[RPBE] smithsonite (zinc carbonate): a-axis lattice constant = 4.760 Å, lattice constant c = 15.631 Å; vs experiment: a = 4.653, c = 15.025 Å (calcite type (smithsonite), 299 K, X-ray diffraction)
[LAK] fcc cesium: a-axis lattice constant = 7.792 Å
[hybrid DFT (HSE06)] Sr₂(VO)₃(SeO₃)₅ (Pnma): a-axis lattice constant = 17.089 Å, lattice constant b = 10.682 Å, lattice constant c = 9.097 Å; vs experiment: a = 16.921, b = 10.644, c = 9.059 Å (293 K, diffraction, on the paper's own axes)
[DFT (PBEsol)] defect chalcopyrite cadmium indium telluride: a-axis lattice constant = 6.234 Å, lattice constant c = 12.420 Å; vs experiment: a = 6.205, c = 12.4 Å (thiogallate)
[PBE0] bismuth oxyiodate (Pca2₁): a-axis lattice constant = 5.672 Å, lattice constant b = 11.193 Å, lattice constant c = 5.752 Å; vs experiment: a = 5.658, b = 11.039, c = 5.748 Å (296 K, diffraction, on the paper's own axes)
[vdW-DF2] tetragonal bismuth oxychloride (P4/nmm): a-axis lattice constant = 4.016 Å, lattice constant c = 7.729 Å; vs experiment: a = 3.892, c = 7.376 Å (tetragonal, powder, XRD)
[optB88-vdW] C15 ZrMo₂ (Fd3̄m): a-axis lattice constant = 7.599 Å; vs experiment: a = 7.596 Å (C15)
[PBE+U] CaWO4 (I41/a): a-axis lattice constant = 5.309 Å, lattice constant c = 11.503 Å; vs experiment: a = 5.242, c = 11.372 Å (scheelite, 298 K, X-ray diffraction)
[r2SCANh] wolframite-type MgWO4 (P2/c): a-axis lattice constant = 4.676 Å, lattice constant b = 5.670 Å, lattice constant c = 4.910 Å, interaxial angle β = 90.54 degrees; vs experiment: a = 4.689, b = 5.675, c = 4.928 Å (wolframite, powder x-ray diffraction, on the paper's own axes)
[DFT (PBEsol)] CsTa₃O₆(SeO₃)₂ (P3̄m1): a-axis lattice constant = 5.542 Å, lattice constant c = 10.678 Å; vs experiment: a = 5.515, c = 10.571 Å (293 K, diffraction)
[revPBE] cubic niobium-tin: a-axis lattice constant = 5.341 Å; vs experiment: a = 5.293 Å (A15, 298 K, cubic, stoichiometric)
[DFT (PBEsol)] half-Heusler zirconium nickel tin (F4̄3m): a-axis lattice constant = 6.069 Å; vs experiment: a = 6.11 Å (half-Heusler, MgAgAs type)
[DFT (PBE)] ottemannite tin sesquisulfide: a-axis lattice constant = 9.299 Å, lattice constant b = 3.799 Å, lattice constant c = 14.445 Å; vs experiment: a = 8.878, b = 3.751, c = 14.02 Å (diffraction, on the paper's own axes)
[rev-vdW-DF2] AlB2-type chromium diboride (P6/mmm): a-axis lattice constant = 2.949 Å, lattice constant c = 3.038 Å; vs experiment: a = 2.972, c = 3.083 Å (single crystal, single-crystal neutron diffraction)
[r2SCAN0] Cs₂HgSn₃Se₈ (P2₁2₁2₁): a-axis lattice constant = 8.030 Å, lattice constant b = 13.144 Å, lattice constant c = 18.678 Å; vs experiment: a = 7.92, b = 12.666, c = 18.538 Å (293 K, diffraction, on the paper's own axes)
[DFT (r2SCAN)] Th3P4-type La₃Se₄: a-axis lattice constant = 9.104 Å; vs experiment: a = 9.048 Å (Th3P4 type)